Simulation summary

compound & symmetry & case & theory & remark & result & measured \\
\hline
MoWO6 & Pm & freestanding sheet, 2 layers & rVV10 & - & mean distance to the nearest neighbour 1.791 Å; height between the outermost atoms 13.57 Å; mean spacing of the layers 7.151 Å & - \\
CuCaF4 & I4/mcm & sulfur replacing fluorine (S_F), 1 in 16 & LDA+U & doubtful & net spin moment of the cell 1 μB; largest spin moment on one atom 0.824 μB & - \\
Zr3Cd & Pm-3m & (111) surface, 10.1 Å film & GGA-PBEsol & - & mean distance to the nearest neighbour 3.023 Å; distance between the film's outermost nuclei 7.668 Å; shortest distance between two atoms 3.009 Å & - \\
SnSi2Ge3 & I-4m2 & neutral Sn vacancy, 30-atom cell, from the pure elements & GGA-PBEsol & - & formation energy 1.51 eV & - \\
Ag3Co & Pm-3m & - & GGA-PBEsol & not the ground state & formation energy 0.38 eV per atom & - \\
MoOS (110) & F-43m & 5.9 Å film & HSE & - & work function 4.90 eV & - \\
NiRuSi4 (101) & P4/mmm & 6.4 Å film & GGA-PBEsol & - & mean distance to the nearest neighbour 2.309 Å; distance between the film's outermost nuclei 4.477 Å; shortest distance between two atoms 2.253 Å & - \\
Pt2CoFe (110) & Pmmm & 8.7 Å film & BLYP & - & work function 4.59 eV & - \\
L10 PdAg & - & - & GGA-PBE & - & bulk modulus 126 GPa & - \\
SiGe (001) & Pmma & 5.6 Å film, hydrogen-capped & vdW-DF2 & doubtful: it includes the strain energy of another functional's geometry & surface energy relative to the bulk and H2 molecules 0.575 J/m² & - \\
low cristobalite (SiO2) & - & - & GGA-PBEsol & - & volume 14.6 Å³ per atom & volume 14.36 Å³/atom (301 K, diffraction) \\
WSSe & P-3m1 & - & PBE+D3(BJ) & - & volume 18.6 Å³ per atom & - \\
Al3Ga2As5 (11-20) & Cm & 8.0 Å film & LDA & doubtful: it includes the strain energy of another functional's geometry & surface energy 0.85 J/m² & - \\
TaAlBa2O6 & P4/mmm & neutral aluminum vacancy defect (Vac_Al), 40-atom cell & GGA-PBEsol & - & net spin moment of the cell 3.002 μB; largest spin moment on one atom 0.286 μB & - \\
InSbSeTe2 & R3m & sheet, 1 layer & rev-vdW-DF2 & - & formation energy -0.19 eV per atom & - \\
Th2SiGe (010) & Pmc21 & 11.7 Å film & r²SCAN & - & mean distance to the nearest neighbour 2.870 Å; distance between the film's outermost nuclei 10.24 Å; shortest distance between two atoms 2.639 Å & - \\
L10 PtCo (110) & - & 5.6 Å film & GGA-PBEsol & - & net magnetic moment 1.24 μB per atom & - \\
Ge3As4 & P31c & neutral arsenic vacancy defect (Vac_As) (site 3 of 4), 28-atom cell, Ge-rich & MS2 & doubtful: it includes the strain energy of another functional's geometry & formation energy 1.22 eV & - \\
Al3In2P4As & Cm & hafnium replacing indium (Hf_In), 1 in 6 & GGA-PBEsol & - & substitution energy 0.47 eV & - \\
Mo2W2Se6TeS & P3m1 & - & PBE+D3(BJ) & - & elastic constant C33 66.94 GPa; elastic constant C44 22.76 GPa; highest zone-centre vibration of the computed cell 426.9 cm⁻¹; Poisson's ratio (Hill average) 0.196 & - \\
zinc-blende GaAs (110) & F-43m & 8.0 Å film & r²SCAN & - & theoretical smallest direct gap 1.683 eV & bulk GaAs (zincblende, F-43m): band gap 1.42 eV (300 K, spectroscopic ellipsometry) \\
SnAl4O8 & C2/m & neutral oxygen vacancy defect (Vac_O) (next to 4 Al), 39-atom cell, from the pure elements & SevenNet-l3i5 (machine-learned potential) & - & formation energy 7.17 eV & - \\
wurtzite CdS (10-10) & - & 3.6 Å film & HSE06@PBE & - & ionization potential 6.42 eV & CdS (P63mc): ionisation energy 7.21 eV \\
ReMoS4 & Pm & freestanding sheet, 1 layer & vdW-DF-cx & - & formation energy -0.74 eV per atom & - \\